First-principles data

| formula | space group | case | experiment | functional | volume [Å³/atom] |
|---|---|---|---|---|---|
| Sn2Li7 | Cmmm | uniaxially strained by +1.5% along [010] | unstrained Sn2Li7 (Cmmm): volume 17.84 Å³/atom (diffraction) | PET-OMAD-S (machine-learned potential) | 17.4 |
| MnVN | I-4m2 | - | - | MACE-MPA-0 (machine-learned potential) | 9.9 |
| SnSiO4 | P-6m2 | - | - | MACE-MPA-0 (machine-learned potential) | 22.9 |
| Ta3CN2 | Imm2 | Imm2-type order, 33% pairs of dissimilar atoms | - | SevenNet-l3i5 (machine-learned potential) | 11.1 |
| ScGa2AlO6 | Cm | at 3 GPa | - | MACE-MPA-0 (machine-learned potential) | 10.4 |
| Zn4Te3Se | P-43m | - | - | GGA-PBEsol | 26.5 |
| kyanite (Al2SiO5) | P-1 | - | volume 9.13 Å³/atom (diffraction) | rigid-ion Morse (force field) | 9.1 |
| ruthenium | - | -1.5% equibiaxial strain in (10-10) | unstrained Ru (P63/mmc): volume 13.57 Å³/atom (diffraction) | EAM (force field) | 13.4 |